Calculated properties

r2SCAN+D3(BJ) run on BiSbAlS4Cl (Cm) finished: density = 4.868 g/cm³, mean distance to the nearest neighbour = 2.527 Å, lattice constant a = 12.01 Å, lattice constant b = 3.717 Å, lattice constant c = 9.003 Å, β of the conventional cell = 117.7 °
GGA-PBEsol run on CaOs2Al3 (P4/mmm) finished: energy of formation = -0.27 eV/atom
HSE03 run on Sn3Si6C (Imm2), at 2 GPa finished: density of states within about 0.2 eV of the Fermi level = 0.106 states/eV per atom
HSE run on WS2O (P6/mmm) finished: bulk modulus = 111 GPa
PBEsol+DMFT run on NbTiMoS6 (P3m1) finished: largest lasting moment of a d shell in the paramagnet = 0.235 μB, largest instantaneous moment of a d shell = 1.744 μB, mass enhancement of the quasiparticles = 1.142
GGA-PBEsol run on Pb3GeO6 (R-3) (remark: without LO-TO splitting) finished: top optical phonon = 636 cm-1
revTPSS run on TiRhCuSi2 (I-4m2) finished: volume = 13.8 Å³/atom
r²SCAN run on Ti3B4 (Immm) finished: volume = 9.7 Å³/atom
GGA-PBEsol run on SnPb5S2Te4 (Cm) (remark: doubtful) finished: mean electron mass = 0.13 m_e
HSE06+D3(BJ) run on InBiS3 (C2/m) finished: calculated band gap = 2.05 eV; vs experimental value: InBiS3 (Pnma): band gap = 1.3 eV (film, 500 nm, optical absorption)
GGA-PBEsol run on YTlSSe (P-6m2), -3.6% uniaxial strain along [0001] finished: energy relative to the unstrained cell = 7.252 meV/atom, uniaxial stress, positive in tension = -2.389 GPa
rev-vdW-DF2 run on Sc5FeTe6 (P-31m) (remark: doubtful: it includes the strain energy of another functional's geometry) finished: energy of formation = -0.99 eV/atom
GGA-PBEsol run on MgGa2S4 (Cmcm) finished: volume = 17.4 Å³/atom; vs experimental value: MgGa2S4 (C2/c): volume = 20.81 Å³/atom (diffraction)
HSE run on ZrAuCd2 (P4/mmm) finished: lowest optical phonon at the zone centre (negative if imaginary) = 62.15 cm⁻¹
HSE06+D3(BJ) run on Hf3Se2 (I4/mmm), +0.5% uniaxial strain along [110] finished: lowest optical phonon at the zone centre (negative if imaginary) = 82.11 cm⁻¹
HSE run on VNi5 (P-62m) finished: volume = 10.7 Å³/atom
HSE run on ordered GaP0.75As0.25 (P3m1) finished: calculated band gap = 1.75 eV; vs experimental value: GaP0.75As0.25 (alloy, F-43m): band gap = 2.12 eV (300 K, indirect, single-crystal epitaxial film, optical measurement)
r²SCAN run on Ag2MgSiS3Se (Cm) finished: lowest optical phonon at the zone centre (negative if imaginary) = 44.55 cm⁻¹
r2SCAN+D3(BJ) run on HfSnPtSe6 (R3), -1.2% biaxial strain in the (0001) plane (remark: without LO-TO splitting) finished: top optical phonon = 235 cm-1
r2SCAN+D3(BJ)-ATM run on K2TiRuC6 (Fm-3m) finished: density of states within about 0.2 eV of the Fermi level = 0.457 states/eV per atom
r²SCAN run on Ga3Al2P3N2 (R3m) finished: density = 3.885 g/cm³, mean distance to the nearest neighbour = 2.118 Å, lattice constant a = 3.574 Å, lattice constant c = 44.52 Å, mean distance from the N site to its 4 nearest neighbours = 2.086 Å
WC run on Cd2Zn2S3Se (Pm) finished: hole mass (harmonic mean over directions) = 0.313 m_e
GGA-PBEsol run on In2AlGaS4 (P1) finished: bulk modulus = 35 GPa
mBEEF run on Ba2TeSe2S (P1) (remark: doubtful: the gap is so narrow that the bands may be inverted) finished: hole mass (harmonic mean over directions) = 0.033 m_e
HSE run on ordered Cd0.2Zn0.8Te (P3m1) finished: calculated band gap = 1.85 eV
GGA-PBEsol run on SrCdBiF (P4/nmm), +1% uniaxial strain along [110] finished: volume = 23.9 Å³/atom
PET-OMat-S (machine-learned potential) run on Ga3BP4 (R3m) finished: bulk modulus = 87 GPa
HSE run on Lu3N2 (R-3m) finished: volume = 16.8 Å³/atom
r²SCAN run on Mg2CdZnSe3S (Amm2) finished: energy of formation = -1.16 eV/atom
HSE run on BaLa2Ga3 (P4/mmm) finished: bulk modulus = 43 GPa
GGA-PBEsol run on SrLaAu2P2 (P-3m1) (remark: without LO-TO splitting) finished: top optical phonon = 261 cm-1
PET-OMat-S (machine-learned potential) run on ZrTiCo6Al4 (I4/mmm) finished: shear modulus (Hill average) = 39.87 GPa, Young's modulus (Hill average) = 109.0 GPa, highest zone-centre vibration of the computed cell = 357.1 cm⁻¹, energy of mixing from TiCo3Al2 and ZrCo3Al2 in the P4/mmm structure = 15.83 meV/atom, Poisson's ratio (Hill average) = 0.367, longitudinal speed of sound in a polycrystal = 5.382 km/s